crystal	space group	system	experimental value	functional	remark	result
ZrPb$_{2}$GeN$_{4}$	Cm, No. 8	biaxially strained by -1% in the (100) plane	-	DFT-PBE	-	calculated smallest direct gap 2.234 eV
CuPb2Se6W	I4/m	-	-	DFT-PBEsol	-	density 8.179 g/cm³; mean distance to the nearest neighbour 2.578 Å; lattice constant a 6.399 Å; lattice constant c 11.26 Å; mean distance from the Se site to its first shell of neighbours 2.454 Å
ZrS$_{2}$	-	nanosheet	-	DFT (LDA)	-	calculated band gap 0.91 eV
Cu$_{3}$MgO$_{4}$	Amm2, No. 38	-	-	rev-vdW-DF2	-	density 5.005 g/cm³; mean distance to the nearest neighbour 1.947 Å; lattice constant a 3.218 Å; lattice constant b 6.387 Å; lattice constant c 9.004 Å; mean distance from the Cu site to its 4 nearest neighbours 1.959 Å
Fe2Si5	P4/mmm	-	-	DFT-PBE	-	volume 13.2 Å³ per atom
CrSBr	-	nanosheet, uniaxial strain ε$_{yy}$ = +1.2%, y in-plane and ⊥ shortest lattice vector	-	WC	-	largest spin moment on one atom 3.255 μB
ordered InP$_{0.8}$As$_{0.2}$	Cm, No. 8	-	-	AM05	-	energy of formation -0.22 eV per atom
ordered CdS$_{0.5}$Se$_{0.5}$	Cm, No. 8	Cm ordering, 50% unlike pairs	-	DFT-r2SCAN	-	energy relative to the Cm order with 44% unlike pairs -1.042 meV/atom
Cs4PtPdC4	P-3m1	-	-	WC	doubtful: it includes the strain energy of another functional's geometry	energy of formation -0.06 eV per atom
K2Zn3N2Te	P6/mmm	-	-	PET-MAD-S 1.6 (machine-learned potential)	-	volume 25.5 Å³ per atom
hexagonal ZnSe	-	biaxially strained by -1.2% in the (10$\bar{1}$0) plane	unstrained ZnSe (P63mc): volume 22.39 Å³/atom (diffraction)	PBEsol+D3	-	volume 22.1 Å³ per atom
Hg3SSeTe	P3m1	-	-	DFT-r2SCAN	-	volume 30.2 Å³ per atom
wurtzite SiGe	P63mc	-	-	PW91	-	longitudinal speed of sound in a polycrystal 6.198 km/s; transverse speed of sound in a polycrystal 3.760 km/s; elastic Debye temperature 440.8 K
TiMg$_{2}$SiO$_{6}$	R3, No. 146	-	-	r²SCAN+rVV10	-	calculated band gap 3.87 eV
PtSeTe	P$\bar{6}$m2, No. 187	-	-	DFT-PBEsol	-	density of states within about 0.2 eV of the Fermi level 0.535 states/eV per atom
AlLaO$_{3}$	I4/mcm, No. 140	biaxially strained by +3% in the (001) plane	unstrained AlLaO3 (R-3c): band gap 5.6 eV (single crystal, optical measurement)	WC	-	calculated band gap 3.74 eV
AlMn$_{2}$Nb	Fm$\bar{3}$m, No. 225	-	-	PW91	-	density of states within about 0.2 eV of the Fermi level 0.765 states/eV per atom; mean Fermi velocity 2.274 10⁵ m/s; spin polarisation near the Fermi level -96.60 %; largest spin moment on one atom 1.167 μB
Sr2ZrHfS6	P-3m1	-	-	SevenNet-0 (machine-learned potential)	-	lowest optical phonon at the zone centre (negative if imaginary) -127.2 cm⁻¹
ZrNbCN	R3m	-	-	revTPSS	doubtful: it includes the strain energy of another functional's geometry	energy of formation -1.22 eV per atom
fcc Ni	-	-	shear modulus 80 GPa, Young's modulus 210 GPa (fcc), C11 248.1 GPa (fcc, 298 K)	DFT-r2SCAN	-	density of states within about 0.2 eV of the Fermi level 1.220 states/eV per atom; mean Fermi velocity 3.563 10⁵ m/s; spin polarisation near the Fermi level -77.27 %; shear modulus (Hill average) 108.3 GPa; Young's modulus (Hill average) 278.4 GPa; elastic constant C11 308.5 GPa
SnPbS$_{2}$	R$\bar{3}$m, No. 166	in the PbSnSe$_{2}$ lattice	-	PET-OMAD-S (machine-learned potential)	-	lowest optical phonon at the zone centre (negative if imaginary) -84.63 cm⁻¹
tetragonal HfO$_{2}$	-	7.5 GPa	HfO2 (phase not stated) at ambient pressure: electronic permittivity 4 (from refractive index squared)	DFT-PBE	-	lowest optical phonon at the zone centre (negative if imaginary) 104.3 cm⁻¹; mean electronic relative permittivity 5.061
D03 AlFe$_{3}$	-	12 GPa	AlFe3 (Fm-3m) at ambient pressure: saturation moment per atom 1.3 μB	LAK	-	net moment 1.78 μB per atom
Rb2PbSnI6	P4/mmm	-	-	DFT-PBE	-	lattice constant a 6.337 Å; lattice constant c 12.67 Å; density 4.107 g/cm³; mean distance to the nearest neighbour 3.409 Å
PbSnGeSi$_{3}$N$_{8}$	Pm, No. 6	biaxially strained by +2% in the (001) plane	-	DFT-PBE	-	energy relative to the unstrained cell 6.463 meV/atom; mean in-plane stress, positive in tension 4.060 GPa
Hg$_{3}$Se$_{2}$Te	P3m1, No. 156	-	-	DFT-PBEsol	-	energy of formation -0.16 eV per atom
Ni$_{2}$PdIrSi$_{4}$	Pm, No. 6	-	-	PET-OMat-S (machine-learned potential)	without LO-TO splitting	top optical phonon 402 cm⁻¹
scheelite-type PbWO4	I41/a	-	bulk modulus 66 GPa (powder, equation of state fitted to measured pressure-volume data)	DFT-PBEsol	-	bulk modulus 75 GPa
BiNbO4	I-4m2	at 5 GPa	BiNbO4 (P-1): optical gap 3.36 eV (at an unstated temperature, by diffuse reflectance, on a polycrystal)	RPBE	-	calculated smallest direct gap 1.795 eV
VSnS2Se2	P3m1	+1.6% biaxial strain in the (0001) plane	-	DFT (LDA)	-	net moment 0.17 μB per atom
InAuSe$_{2}$	P3m1, No. 156	-	-	DFT-PBEsol	-	lowest optical phonon at the zone centre (negative if imaginary) 19.47 cm⁻¹
Ga$_{2}$InN$_{3}$	P3m1, No. 156	-	-	DFT-PBE	-	hole mass (harmonic mean over directions) 0.243 m_e